{"formula": "Sn4SSe2Te", "sg": "Pm", "xc": "DFT-LDA", "V/N [Å^3/atom]": 26.0}
{"formula": "trigonal AlInNSb", "sg": "P3m1", "xc": "SevenNet-0 (machine-learned potential)", "V/N [Å^3/atom]": 22.0}
{"formula": "NaCuIn2I8", "sg": "P3m1", "case": "2 + 2 superlattice", "xc": "PBE+D3(BJ)", "V/N [Å^3/atom]": 33.2}
{"formula": "c-Si", "xc": "PET-OMat-S (machine-learned potential)", "V/N [Å^3/atom]": 20.4, "experiment": "volume = 20.02 Å³/atom (298 K, diffraction)"}
{"formula": "rhombohedral CHfOSn", "sg": "R3m", "xc": "SevenNet-0 (machine-learned potential)", "V/N [Å^3/atom]": 17.7}
{"formula": "orthorhombic Ge2HfZr", "sg": "Pmmm", "xc": "PET-MAD-S 1.6 (machine-learned potential)", "V/N [Å^3/atom]": 18.7}
{"formula": "cubic Co4TiW", "sg": "F-43m", "xc": "EAM (force field)", "V/N [Å^3/atom]": 12.9}
{"formula": "monoclinic CdCl4Mg", "sg": "C2/m", "xc": "SevenNet-0+D3(BJ) (machine-learned potential)", "V/N [Å^3/atom]": 23.9}
{"formula": "trigonal LiNaSeTe", "sg": "P3m1", "case": "superlattice with 2/2 periodicity", "xc": "PET-OMAD-S (machine-learned potential)", "V/N [Å^3/atom]": 24.8}
{"formula": "Al3PSbAs", "sg": "Pmm2", "case": "1 + 1 superlattice", "xc": "MACE-MPA-0 (machine-learned potential)", "V/N [Å^3/atom]": 24.2}
{"formula": "monoclinic Ag2InSn", "sg": "P2/m", "case": "superlattice with 1/1 periodicity", "xc": "DFT (PBEsol)", "V/N [Å^3/atom]": 20.6}
{"formula": "CuAu-ordered AsGa2P", "xc": "PBEsol+D3(BJ)", "V/N [Å^3/atom]": 21.2}
{"formula": "trigonal CoOSeZn", "sg": "P3m1", "xc": "SevenNet-l3i5 (machine-learned potential)", "V/N [Å^3/atom]": 16.9}
{"formula": "orthorhombic Co6TaV", "sg": "Cmme", "case": "superlattice with 2/2 periodicity", "xc": "DFT (PBEsol)", "V/N [Å^3/atom]": 11.2}
{"formula": "trigonal CHfMo2N3Ti", "sg": "P3m1", "case": "superlattice with 2/2 periodicity", "xc": "DFT (PBE)", "V/N [Å^3/atom]": 10.7}
{"formula": "trigonal MoS2Se2W", "sg": "P3m1", "case": "superlattice with 4/4 periodicity", "xc": "rVV10", "V/N [Å^3/atom]": 19.9}